Calculated properties

1. Cd₂BaP₂ [P3̄m1], +1% (112̄0) biaxial strain: GW (G0W0@PBE) computed bandgap energy 1.04 eV; vs observed: unstrained Cd2BaP2 (P-3m1): band gap = 1.46 eV (powder, photoluminescence)
2. CuC₂N₂S₂, nanosheet: LDA DOS near E_F (about ±0.2 eV) 0.229 states/eV per atom
3. ZrSSe [P3m1]: PBE+D3(BJ) compression modulus 38 GPa
4. CrV₃O₆ [C2]: PBE+U largest single-site spin moment (m_max) 2.940 Bohr magnetons
5. Mo₂W₂Se₇Te [Pm], +2% (001) biaxial strain: PBE+D3(BJ) computed minimum vertical band gap 0.906 eV
6. InGa4As2Sb3 [R3m], +3% biaxial strain in the (0001) plane: PBEsol cell length a 4.387 Å, lattice parameter c 51.39 Å, density 5.285 g/cm3, average nearest-neighbor distance 2.575 Å, minimum distance from In to its nearest neighbors 2.670 Å, maximum distance from In to its first-shell neighbors 2.827 Å
7. AgCuCoO2 [Pnma]: PBE+U largest single-site spin moment (m_max) 2.560 Bohr magnetons
8. Ni₅Fe₃ [Pmm2], +1% (001) biaxial strain: LDA net spin moment 1.36 μ_B/atom
9. AgCu11Al4 [P-4m2]: PBE volume per atom 13.0 Å3/atom
10. NiPdCoMn [Pmmm], -2% (100) biaxial strain: PET-OMat-S (machine-learned potential) volume per atom 12.3 Å3/atom
11. wurtzite cadmium selenide [P6₃mc], under uniaxial strain of -1% in the [0001] direction: WC computed bandgap energy 0.55 eV; vs observed: unstrained CdSe (P63mc): band gap = 1.8 eV (295 K)
12. InZnScO₄ [R3m], +3% (0001) biaxial strain: LDA volume per atom 12.7 Å3/atom
13. Ni₃Ag₂P [R3̄m]: PET-OMat-S (machine-learned potential) (remark: without LO-TO splitting) maximum zone-center phonon frequency (no LO-TO splitting) 336 cm-1
14. AgO [P42/mmc], +1.5% biaxial strain in the (001) plane, other dimensions held: PET-OMat-S (machine-learned potential) lowest optical-branch frequency at the BZ center (negative for an imaginary mode) 108.0 cm-1
15. AlGaN₂ [R3m], +2% (0001) biaxial strain: PBE conduction-band effective mass 0.20 m0
16. KAlHf2O6 [P4/mmm]: PBEsol volume per atom 13.0 Å3/atom
17. Ge3Si11 [Imm2]: r2SCAN+rVV10 volume per atom 20.6 Å3/atom
18. WNi [Pmm2], -0.5% (001) biaxial strain: PBEsol maximum distance from Ni to its first-shell neighbors 3.009 Å, lattice strain Δd/d_0 of the (001) planes 0.527 %
19. L12 Pt3Ga [Pm-3m], on the lattice of Pt3Al: PBEsol DOS near E_F (about ±0.2 eV) 0.609 states/eV per atom, mean Fermi velocity ⟨v_F⟩ 3.601 10⁵ m/s, Hill shear modulus 100.7 GPa, Hill-averaged Young's modulus 268.4 GPa, elastic stiffness c11 370.7 GPa, elastic stiffness c12 216.5 GPa
20. cubic BTO [Pm3̄m], +1.2% (001) biaxial strain: CHGNet 0.3.0 (machine-learned potential) volume per atom 13.3 Å3/atom; vs observed: unstrained BaTiO3 (Pm-3m): volume = 13.61 Å³/atom (diffraction)
21. TaSi₄C₅ [R3m]: GFN1-xTB (tight binding) DOS near E_F (about ±0.2 eV) 0.237 states/eV per atom
22. delafossite RhCuO₂ [R3̄m], under uniaxial strain of +0.8% in the [11̄00] direction: r²SCAN mean transverse strain ε_trans -0.220 %
23. WCo₂TeO₈ [P2]: SevenNet-l3i5 (machine-learned potential) compression modulus 132 GPa
24. cubic sodium thioantimonate: r²SCAN volume per atom 23.0 Å3/atom; vs observed: Na3SbS4 (P-421c): volume = 23.39 Å³/atom (diffraction)